First-principles data

1. chalcopyrite MgSiAs2 [I-42d]: LDA calculated VBM–CBM gap 1.13 eV [experiment: optical gap 1.83 eV (at an unstated temperature)]
2. CsSrInCl6 [P312]: r2SCAN lattice parameter a 7.164 angstrom, c 7.544 angstrom, theoretical density 2.714 g/cc, mean nearest-neighbour (NN) spacing 2.687 angstrom
3. HfCo3B [Pm-3m]: HISS (remark: without LO-TO splitting) highest Γ-point phonon frequency 693 cm⁻¹
4. Ca3ZnO4 [Cmmm]: AM05 V/N 12.7 Å³/atom